DFT results

Calculations on a neutral Cu-on-Ta antisite in TaCuGe2 (space group P4/nmm) (32-atom cell) with BLYP yield an electronic density of states near the Fermi level (within about 0.4 eV) of 0.255 states/eV per atom.

With MS0, we obtain for Sn2Zn2Sr (space group P2_1/m) (remark: doubtful: it includes the strain energy of another functional's geometry) an E_f of -0.41 eV/atom.

With r2SCAN meta-GGA, we obtain for NbTaSrBa3O9 (space group P3m1) a directional harmonic mean hole mass ⟨1/mh*⟩⁻¹ of 1.868 m0.

With r2SCAN meta-GGA, we obtain for GaAl2Mn (space group P4_2/mnm) a maximum site-projected spin moment of 1.155 μB.

Calculations on a sheet of PbBi2S4 (space group R-3m) (1 layer) with rVV10 yield an electron affinity of 5.48 eV.

With HSEsol, we obtain for fluorine incorporated on the oxygen sublattice (next to 2 Sc, 1 V and 1 Zn) in VZnScO4 (space group Imma) (1 in 16) an electronic density of states near the Fermi level (within about 0.4 eV) of 0.058 states/eV per atom, a spin polarization near the Fermi level of 100 %, a cell spin magnetic moment of 9 μB and a maximum site-projected spin moment of 1.845 μB.

Calculations on TiCd2Li2 (space group P4/m) with GAM (remark: doubtful) yield an E_f of 0.13 eV/atom.

Calculations on a neutral missing fluorine atom (site 2 of 2) in post-perovskite ZnNaF3 (space group Cmcm) (30-atom cell) with AM05+U yield a cell spin magnetic moment of 1 μB and a maximum site-projected spin moment of 0.143 μB.

Calculations on Ti2Mo3Si3 (space group C2/c) with WC yield an electronic density of states near the Fermi level (within about 0.4 eV) of 0.641 states/eV per atom.

With DFT (PBEsol), we obtain for Al substituting for Ga in Zr6AuGa (space group Pm-3) (1 in 4) a substitutional energy of 0.29 eV.

Calculations on calcium incorporated on the lanthanum sublattice in ZnLa2Ge (space group Fm-3m) (1 in 16) with HSE06 hybrid DFT yield an electronic density of states near the Fermi level (within about 0.4 eV) of 0.521 states/eV per atom.

Calculations on InSb2 (space group P6/mmm) with DFT (PBEsol) yield an electronic density of states near the Fermi level (within about 0.4 eV) of 0.526 states/eV per atom.

With DFT (PBEsol), we obtain for Sn4Co(110) (space group I4_1/acd) (8.7 Å film) a specific surface energy of 0.78 J m-2.

With DFT (PBEsol), we obtain for VSnS3Se (space group Ima2) a V/N of 21.7 Å³ per atom.

Experiment gives Rh2Mo (ε, hexagonal, P63/mmc) a band gap of 0 eV (a metal, no gap). Calculations on Rh2Mo (space group Pnma) with r²SCAN+D3(BJ) yield a calculated energy band gap of 0.00 eV.

With PET-MAD-S 1.6 (machine-learned potential), we obtain for a two-dimensional (2D) nanosheet of Sn4Ge4Se5Te3 (space group Pm) (1 layer) (remark: doubtful: it includes the strain energy of another functional's geometry) an E_f of -0.19 eV/atom.

Calculations on Al3FeMn2 (space group P4/mmm) with PBEsol+DMFT yield a maximum long-time d-shell magnetic moment in the paramagnetic phase of 2.120 μB and a largest instantaneous d-shell magnetic moment of 2.662 μB.

Experimentally, PtV (P4/mmm) has a volume of 14.08 Å³/atom (diffraction). With r²SCAN+D3(BJ)-ATM, we obtain for L10 PtV a V/N of 13.9 Å³ per atom.

With PBEsol+DMFT, we obtain for Fe substituting for Ru (site 4 of 4) in Ru7Ir3 (space group P-6m2) (14.3% Fe) a maximum long-time d-shell magnetic moment in the paramagnetic phase of 1.592 μB and a largest instantaneous d-shell magnetic moment of 2.383 μB.

Calculations on GaAgSO (space group I2_12_12_1) with SevenNet-l3i5 (machine-learned potential) yield a V/N of 17.9 Å³ per atom.

Calculations on fluorine incorporated on the oxygen sublattice in Y3O (space group R-3c) (1 in 8) with DFT (PBEsol) yield an electronic density of states near the Fermi level (within about 0.4 eV) of 1.067 states/eV per atom.

With PET-OMat-S (machine-learned potential), we obtain for neutral bismuth on the palladium site in Bi8Pd3Pt (space group R-3) (24-atom cell, from the pure elements) a formation energy of 1.35 eV.

With r2SCAN meta-GGA, we obtain for Ag2SiTe3 (space group Cmc2_1) a V/N of 30.5 Å³ per atom.

With AM05, we obtain for copper incorporated on the zinc sublattice in a sheet of ZnSnS2 (1 in 8) a substitutional energy of 1.48 eV.